First-principles data

Formula, Symmetry, Method, Result, experiment
rhombohedral LaY3O6, "R-3m, no. 166", r2SCAN, total magnetic moment per atom 0.00 μB per atom, -
Li5Fe4O9, C2/m, r²SCAN+U, total magnetic moment per atom 0.00 μB per atom, -
Hf2SnO6, P21/c, r²SCANh, average volume per atom 11.6 A^3/atom, -
MnFe2Co, Fm-3m, PBE, site magnetic moment (max.) 2.39 μ_B; saturation magnetisation μ_0M_s 2.03 T; absolute value of the spin polarization at EF 53 %; energy of the lowest non-ferromagnetic order relative to the ferromagnetic state 75 meV per magnetic atom, -
hexagonal caesium tin iodide (CsSnI3), "P63/mmc, no. 194", r²SCAN+rVV10, average volume per atom 46.2 A^3/atom, "CsSnI3 (Pnma): volume = 43.59 Å³/atom (300 K, diffraction)"
hexagonal LaBe3As3, "P63/mmc, no. 194", r²SCAN+rVV10, calculated band gap 0.00 eV, -
tetragonal Ce2PtIn8, "P4/mmm, no. 123", PBE, site magnetic moment (max.) 0.76 μ_B; saturation magnetisation μ_0M_s 0.00 T; absolute value of the spin polarization at EF 0.0 %; energy of the lowest non-ferromagnetic order relative to the ferromagnetic state -2 meV per magnetic atom, -
rhombohedral GdBiO3, "R-3, no. 148", HSE06, calculated band gap 3.89 eV, "GdBiO3 (fluorite-type cubic, Fm-3m): band gap = 2.25 eV (powder, UV-Vis diffuse reflectance)"
monoclinic CaMgP2Se6, "Pc, no. 7", "a learned potential, at 300 K with vibrations, on a structure that the potential relaxed and DFT didn't", volume at 300 K from a machine-learned potential including vibrational effects 23.69 A^3/atom, -
Li2TiF6, P42/mnm, r2SCAN, mass density 3.08 g/cc; energy above the lowest-energy combination of other phases -52 meV atom⁻¹; cohesive energy Ec 4.96 eV per atom, -
cubic Cs8Te3, "Pm-3m, no. 221", PBE, total magnetic moment per atom 0.00 μB per atom, -
hexagonal KNaS, "P-62m, no. 189", r2SCAN, calculated band gap 2.72 eV, -
orthorhombic Cs2SiAs2, "Ibam, no. 72", r2SCAN, average volume per atom 36.2 A^3/atom, volume = 35.06 Å³/atom (diffraction)
tetragonal Cr2Mn2Ge2C, "I4/mmm, no. 139", r²SCAN+rVV10, E_form -0.08 eV per atom, -
trigonal K2PtIrTe4, "P-3m1, no. 164", r2SCAN, modulus of rigidity 26 GPa; Young's modulus 65 GPa, -
tetragonal K3FeO5, "I4/mcm, no. 140", r²SCAN+U, site magnetic moment (max.) 1.44 μ_B; saturation magnetisation μ_0M_s 0.23 T; energy of the lowest non-ferromagnetic order relative to the ferromagnetic state 489 meV per magnetic atom, -